formula	symmetry	system	method	calculated band gap [eV]	lab value
MgGeN2	R-3m, no. 166	(0001)-plane biaxial strain: -2%	DFT-LDA	2.4	MgGeN2 (Pna21): band gap = 4.28 eV (film, optical transmittance)